Calculated properties

PBEsol predicts that ordered Ba0.2Ca0.8Te (C2/m, #12) (-4.5% biaxial strain in the (001) plane, other dimensions held) has a mean nearest-neighbour distance of 3.054 angstrom, a smallest first-neighbour distance of barium of 3.251 angstrom and a largest Ba–ligand distance in the first coordination shell of 3.326 angstrom. OFR2 predicts that Sr3SiO (Imma, #74) has a me* of 0.13 mₑ. As measured, unstrained PbO2 (Pbcn) has a volume of 13.49 Å³/atom (diffraction). LDA gives α-lead dioxide (+0.5% uniaxial strain along [100]) a volume of 13.3 Å³ per atom. rVV10 gives GaClBr2 (P1) a formation enthalpy of -1.07 eV per atom. HSE06 gives MgCo3Mn6O16 (P3m1, #156) (remark: not the ground state) a volume of 10.2 Å³ per atom. SevenNet-l3i5 (machine-learned potential) predicts that LiY2RuO6 (P2_1/c, #14) (remark: not the ground state) has a frequency of the lowest Γ-point optical mode (negative values denote imaginary frequencies) of 77.01 cm^-1. OFR2 gives SrLaPd6Au4 (Immm, #71) (remark: doubtful: the average over energy may be far from the value at the Fermi level itself, and can even change the other way) a near-Fermi-level density of states (DOS, window half-width ≈ 0.4 eV) of 0.473 states/eV per atom. r2SCAN+rVV10 predicts that Sn4GeSe5 (I4) (remark: doubtful: it includes the strain energy of another functional's geometry) has a formation enthalpy of -0.38 eV per atom. HSE12+SOC predicts that CaRuAl2 (P4/mmm, #123) (remark: without LO-TO splitting) has a highest-frequency Γ mode without LO–TO splitting of 408 cm^-1. PBEsol predicts that Sn3Si5GeC3 (Cm, #8) has a Hill shear modulus of 64.60 GPa, a Young's modulus (Voigt–Reuss–Hill average) of 160.0 GPa, a Γ-point frequency of the computational cell's topmost phonon branch of 709.7 cm^-1, an energy of mixing ΔE_mix (reference states: SnGe2C and SnSi2C, both in space group R3m) of 18.23 meV atom⁻¹, a Poisson's ratio from the Hill-averaged bulk and shear moduli of 0.238 and an empirically estimated Vickers hardness of 9.755 GPa. LDA predicts that Sb2Ge2O7 (C2/m, #12) (at 12 GPa) has a volume of 11.1 Å³ per atom. LDA predicts that Hf3Sb (Pm-3m) has a near-Fermi-level density of states (DOS, window half-width ≈ 0.2 eV) of 1.092 states/eV per atom and an avg. Fermi velocity vF of 3.520 10⁵ m/s. r2SCAN predicts that Li2GeMoN4 (I-4) (+1% biaxial strain in the (001) plane) (remark: without LO-TO splitting) has a highest-frequency Γ mode without LO–TO splitting of 926 cm^-1. PBEsol gives Mg2CdZnS4 (P3m1) a directionally averaged long-wavelength refractive index of 2.252. When Cs2O (hexagonal, R-3m) is measured, the formation enthalpy is -1.195 eV/atom (298 K). LDA predicts that cesium oxide (P4_2/mnm, #136) has a formation enthalpy of -1.19 eV per atom. r2SCAN gives zinc tin phosphide (P-4m2, #115) (+1% biaxial strain in the (001) plane) a volume of 22.8 Å³ per atom.